Crystal & Symmetry & Method & Remark & Cell volume per atom [Å^3/atom] & measured \\
\hline
HfSi$_6$C$_7$ & Imm2 & PET-OMAD-S (machine-learned potential) & - & 11.0 & - \\
chalcopyrite ZnSiP$_2$ & I-42d & GGA-PBEsol & - & 18.7 & - \\
AuCu2Zn & Pmmm & r²SCAN & - & 13.5 & - \\
Sn$_8$Bi$_2$As$_3$P & Pm & MACE-MPA-0 (machine-learned potential) & - & 27.2 & - \\
Cu$_4$Al & C2/m & PET-OMat-S (machine-learned potential) & - & 12.5 & - \\
FePt$_4$Ni$_4$ & I4/mmm & r2SCAN+rVV10 & - & 12.8 & - \\
CuNiCo$_6$Al$_4$ & I4/mmm & HSE12s & doubtful: the cell isn't fully relaxed & 12.7 & - \\
HfCrSi & Pnma & r²SCAN & - & 15.0 & - \\
NiAs-type NiPo & - & r²SCAN & - & 20.2 & - \\
MgGaAlSe2STe & P1 & PBEsol+D3(BJ) & - & 24.9 & - \\
orthorhombic ordered LaGa0.5Al0.5Si2 & Amm2 & HSE12s & - & 20.4 & - \\
Ni$_2$Cu$_3$Al$_5$ & Cm & r²SCAN & - & 13.2 & - \\
CuGaGe & F-43m & r²SCAN & - & 16.3 & - \\
Sr3SiO & Pnma & GGA-PBEsol & - & 24.9 & volume 25.54 Å³/atom (diffraction) \\
AgHg$_3$SbO$_6$ & R-3c & GGA-PBEsol & - & 15.2 & volume 15.32 Å³/atom (293 K, diffraction) \\
Ti$_5$Ru$_4$Pd & P4/mmm & r²SCAN & - & 14.6 & - \\